First-principles data

Crystal, Symmetry, Case, Functional, Bulk elastic modulus [GPa], observed
Li2TaNbO6, Pmm2, -, SevenNet-l3i5 (machine-learned potential), 117, -
wurtzite ZnSe, P63mc, -, DFT-LDA, 71, "ZnSe (zincblende, F-43m): bulk modulus 62 GPa (ultrasonic)"
cubic perovskite AgMgF3, -, constrained to the NaMgF3 lattice, PBE+D3(BJ), 95, -
Ge5SiN8, I-4, -, PET-OMat-S (machine-learned potential), 193, -
CdHgSSe, P3m1, -, MACE-MPA-0 (machine-learned potential), 43, -
KLiZrS3, Cmcm, -, PET-OMAD-S+D3(BJ) (machine-learned potential), 43, -
Sn6GeSi3, Cm, -, SevenNet-0 (machine-learned potential), 50, -
B2 MgPd, -, -, GGA-PBE, 94, -
TaIr3O8, Cmmm, -, PET-OMat-S (machine-learned potential), 250, -
In8P7Sb, Cm, -, PET-OMat-S (machine-learned potential), 53, -
cubic perovskite CsCuCl3, -, -, SCAN, 43, "CsCuCl3 (distorted hexagonal perovskite, P6522): bulk modulus 17 GPa (300 K, synchrotron powder XRD in diamond anvil cell)"
TiRu, Pm-3m, constrained to the ZrRu lattice, PET-OMat-S (machine-learned potential), 89, -
NaMgF3, Cmcm, initial space group Cmcm, PET-MAD-S 1.6 (machine-learned potential), 73, "bulk modulus 54 GPa (powder, high-pressure XRD equation of state extrapolated to zero pressure)"
Ru2CoSn, Fm-3m, -, GGA-PBEsol, 218, -
RbScPBr, R3m, -, GGA-PBE, 33, -
YSe, Fm-3m, on the lattice of YS, r²SCAN, 140, "YSe (Fm-3m): bulk modulus 82 GPa (powder, high-pressure energy-dispersive XRD)"